According to DFT-r2SCAN, Sc3Ni4Si4 (scandium nickel silicide) (Immm, orthorhombic) has a density of 5.16 g/cm³, an energy above competing phases of -1 meV/atom, a cohesive energy of 5.35 eV/atom and a states at Fermi level of 0.43 per eV per atom.

According to PBEsol ΔSCF, scaled to measurement, Y3O4Br (Cmcm, orthorhombic) has an estimated energy of Ce³⁺'s lowest 4f-5d absorption of 3.29 eV.